Simulation summary

[GGA-PBEsol] VOBr, sheet, on the lattice of TiOBr: mean distance to the nearest neighbour = 2.183 Å, height between the outermost atoms = 5.195 Å, mean distance from the V site to its 4 nearest neighbours = 2.026 Å
[GGA-PBEsol] orthorhombic In3AlP3As in Aem2, +0.5% uniaxial strain along [010]: lattice constant a = 8.240 Å, lattice constant b = 8.261 Å, lattice constant c = 11.58 Å, density = 4.545 g/cm³, mean distance to the nearest neighbour = 2.450 Å, shortest distance from In to its first shell of neighbours = 2.541 Å
[r²SCAN0] BaSrTi2O6 in P4mm: theoretical smallest direct gap = 4.711 eV [observed: BaSrTi2O6 (alloy, Pm-3m): smallest direct gap = 3.96 eV (film, optical transmittance)]
[PBE+D3(BJ)] trigonal NbMoSe3S in P3m1, -3% biaxial strain in the (0001) plane: lattice constant a = 3.223 Å, lattice constant c = 12.57 Å, density = 6.724 g/cm³, mean distance to the nearest neighbour = 2.499 Å, shortest distance from S to its first shell of neighbours = 2.435 Å, longest distance from S to its first shell of neighbours = 2.435 Å
[PBE+D3] ordered GaSe0.5S0.5, nanosheet (remark: doubtful): ionization potential = 6.15 eV
[bond-order (force field)] gallium arsenide: volume = 22.7 Å³ per atom [observed: volume = 22.59 Å³/atom (diffraction)]
[GGA-PBEsol] ordered W0.5Mo0.5Te2, nanosheet, +1% uniaxial strain along a shortest lattice vector: work function = 4.54 eV
[SevenNet-0 (machine-learned potential)] Sc2YAlO6 in P-6m2: formation energy = -3.25 eV per atom